Calculated properties

revPBE+D3(BJ) predicts that Sb2S3 (C2/m) (-1.5% uniaxial strain along [100]) has a volume of 22 Å³/atom. Measurements on unstrained Sb2S3 (Pnma) find a volume of 24.16 Å³/atom (diffraction). DFT-PBE gives BiInCa4 (P4mm, tetragonal) a volume of 34 Å³/atom. DFT-PBEsol gives PdNi3Si4 (Pm) (-1.5% biaxial strain in the (001) plane) a volume of 12 Å³/atom. DFT-PBEsol predicts that ordered Sn0.5Ge0.5 (Pm, monoclinic) has a volume of 29 Å³/atom. DFT-PBE predicts that ZrSi (Cmmm, orthorhombic) has a volume of 18 Å³/atom. As measured, ZrSi (Cmcm) has a volume of 17.49 Å³/atom (diffraction). PET-OMat-S (machine-learned potential) predicts that AlPt (P3m1, trigonal) has a volume of 15 Å³/atom. PET-MAD-S 1.6+D3(BJ) (machine-learned potential) predicts that Ga2In2SSe3 (P3m1, trigonal) (at 2 GPa) has a volume of 25 Å³/atom. DFT-PBEsol gives Ge2Si5C (Pmm2, orthorhombic) a volume of 18 Å³/atom. DFT-r2SCAN predicts that NbTaAsP (Pmm2, orthorhombic) (+0.75% isotropic strain within the (001) plane) has a volume of 17 Å³/atom. PET-OMat-S (machine-learned potential) predicts that Ti8C5 (R-3m, rhombohedral) has a volume of 12 Å³/atom. MACE-MPA-0+D3(BJ) (machine-learned potential) gives HfZrTi2O8 (Pmm2) a volume of 11 Å³/atom. PET-MAD-S 1.6 (machine-learned potential) predicts that Th3P4-type Hf3N4 (+1% isotropic strain within the (111) plane) has a volume of 11 Å³/atom. Experiment gives unstrained Hf3N4 (I-43d) a volume of 10.75 Å³/atom (diffraction).